PET-MAD-S 1.6 (machine-learned potential) run on dolomite CaMgC2O6 (R-3) finished: mean atomic volume = 10.6 Å³ per atom; vs observed: volume 10.67 Å³/atom (297 K, diffraction)
LDA run on ordered Ge0.5Si0.5O2 (F-43m) finished: mean atomic volume = 18.3 Å³ per atom
MACE-MPA-0 (machine-learned potential) run on gallium titanium tantalum oxide GaTiTaO6 (P42nm), P = 5 GPa finished: mean atomic volume = 10.8 Å³ per atom
MACE-MPA-0 (machine-learned potential) run on indium aluminum phosphide In2AlP3 (P3m1) finished: mean atomic volume = 24.6 Å³ per atom
rigid-ion Morse (force field) run on MgZnO2 (P-4m2), at 5 GPa finished: mean atomic volume = 11.5 Å³ per atom
PBE run on sodium niobium sulfide NaNbS2 (P63/mmc), biaxially strained by -0.75% in the (0001) plane finished: mean atomic volume = 17.8 Å³ per atom; vs observed: unstrained NaNbS2 (P63/mmc): volume 17.81 Å³/atom (diffraction)
PET-OMat-S+D3(BJ) (machine-learned potential) run on stishovite (SiO2) (P42/mnm) finished: mean atomic volume = 7.9 Å³ per atom; vs observed: volume 7.77 Å³/atom (diffraction)
PBE+U run on sodium chromium oxide NaCr8O13 (R-3) finished: mean atomic volume = 11.2 Å³ per atom
PET-OMAD-S (machine-learned potential) run on VTiCN (R3m), -1% uniaxial strain along [0001] finished: mean atomic volume = 9.0 Å³ per atom
AM05 run on Ge2Pb3C3Sn2 (R3m) finished: mean atomic volume = 22.0 Å³ per atom
rev-vdW-DF2 run on ordered Si3.5Ge1.5C2 (R3m), P = 6 GPa finished: mean atomic volume = 13.6 Å³ per atom
r2SCAN run on NbNaOH3 (P-1) finished: mean atomic volume = 11.6 Å³ per atom
PBEsol run on Ta2WMoC4 (Amm2), -1.5% biaxial strain in the (010) plane finished: mean atomic volume = 10.5 Å³ per atom
PET-MAD-S 1.6 (machine-learned potential) run on K2Au4CdS4 (Ibam) finished: mean atomic volume = 25.1 Å³ per atom; vs observed: volume 24.60 Å³/atom (diffraction)
CHGNet 0.3.0 (machine-learned potential) run on ordered Mg0.25Zn0.25Cd0.5O (Cmc21), biaxially strained by -3.6% in the (010) plane finished: mean atomic volume = 14.1 Å³ per atom
SevenNet-0 (machine-learned potential) run on Ti4CrFe2Pt intermetallic (R3m) finished: mean atomic volume = 13.8 Å³ per atom